Computed values

With DFT (r2SCAN), we obtain for the (1-11) surface of TlCaPb2SnV3O12 (P-1) a surface energy of 0.37 J/m². With the study of doping limits (r2SCAN, against HSE06's band edges), we obtain for ordered Ge₀.₁₂₅Si₀.₈₇₅ (P4̄3m) an E_CBM − E_pin for n-type doping of -1.38 eV, a p-type doping limit above the VBM of -1.45 eV and a lower of the two doping limits, each measured into the gap from its band edge of -1.45 eV. Calculations on NiAl2S3 (Cmc21) with DFT (r2SCAN) yield a volumetric mass density of 3.28 g/cc, an energy relative to competing phases of 188 meV per atom and a cohesive energy of 4.30 eV per atom. With DFT (r2SCAN), we obtain for YScO₃ (P6₃cm) a bulk modulus B0 of 162 GPa. With BEEF-vdW, we obtain for RbGd₂H₂S₂ (R3̄m) (compare: mixture) an energy of formation ΔEf at the BEEF-vdW level of -1.328 eV per atom, a formation energy uncertainty from the BEEF-vdW ensemble of 0.131 eV per atom, a spread in the energy relative to the mixture of competing phases of 4 meV per atom and a fraction of ensemble samples in which its formation from the competing phases is energetically favourable of 0.00 %. Calculations on Mg₅Ga₆SnSe₉S₆ (P31m) with HSE06+D3 yield a formation energy per atom of -1.03 eV per atom. Experiment gives V2O5 (Pmmn) a smallest direct gap of 2.3 eV (powder, diffuse reflectance). Calculations on ζ-V₂O₅ with hybrid DFT (HSE06) yield a theoretical minimum direct band gap of 3.17 eV. Calculations on MgZn₂O₃ (213̄0) (P6₃mc) with DFT (r2SCAN) yield a surface energy of 1.29 J/m². Calculations on Pd5Pt3As16 (P-1) (no spin) with r2SCAN+rVV10 yield a volume of 18.0 Å³ per atom. Calculations on Sc2Hf2TaSi3 (Cmcm) with DFT-PBEsol yield a volume of 17.4 Å³ per atom. With hybrid DFT (HSE06), we obtain for LiCuZnGeS₄ (I4̄) a theoretical minimum direct band gap of 2.69 eV, a theoretical Eg (with SOC) of 2.69 eV, a volumetric mass density of 3.61 g/cc and an energy relative to competing phases of 8 meV per atom. With r2SCAN+rVV10, we obtain for KLiIn2S4 (I-42m) a volumetric mass density of 3.16 g/cc, an energy relative to competing phases of 127 meV per atom and a cohesive energy of 3.52 eV per atom. Calculations on Nb2SnC (P-3m1) with DFT (r2SCAN) yield a magnetic moment per atom of 0.00 μ_B/atom. With a learned potential, on a structure that the potential relaxed and DFT didn't, we obtain for Ta4GaBi2 (I4/mmm) a volume of the MLFF-optimized structure without DFT optimization of 20.90 Å³ per atom, a MLIP formation energy (MLIP-relaxed structure, no DFT relaxation) of -0.024 eV per atom and a MLP-predicted formation energy with respect to competing phases for a structure relaxed by the MLP only, without DFT of 105 meV per atom. With hybrid DFT (HSE06), we obtain for BeCoAlO₄ (Pnma) a theoretical band gap of 4.87 eV. Calculations on Ti₄Mn₃Fe₃Ni₂ (P6̄m2) with DFT (r2SCAN) yield a magnetic moment per atom of 1.03 μ_B/atom. With DFT (r2SCAN), we obtain for LaHfTaO₆ (Pna2₁) a magnetic moment per atom of 0.00 μ_B/atom. With DFT (r2SCAN), we obtain for the (001) surface of TlCd2O2(BO3) (P2/m) a surface energy of 1.14 J/m². With r2SCAN+rVV10, we obtain for Cs₆Ga₁₂Ge₁₃Si₄Sb₅ (F4̄3m) a volume of 25.4 Å³ per atom. With hybrid DFT (HSE06), we obtain for CaMgAl₂Si₂N₆ (Pc) a B (HSE06) of 188 GPa, a shear modulus (HSE06) of 109 GPa and an E (HSE06) of 274 GPa. Calculations on tetragonal YC2 (I4/mmm) (compare: mixture) with RPBE against the same mixture relaxed again yield a ΔE_RPBE vs. competing-phase mixture of 65 meV per atom. Calculations on GaAsO₄ (Cmcm) with QSGW with the vertex yield a quasiparticle band gap from QSGW including vertex corrections of 5.79 eV and a minimum vertical gap Eg,dir at the vertex-corrected QSGW level of 5.91 eV. Calculations on Li₂CdGeS₄ (I4̄) with r2SCAN, averaged at 300 K, over all directions yield a mean hole effective mass mh* of 1.52 m_e. Calculations on LiMgSbO4 (I-42d) with r2SCAN+U, scaled to measurement yield a Mn²⁺ emission energy (r2SCAN+U) of 2.38 eV.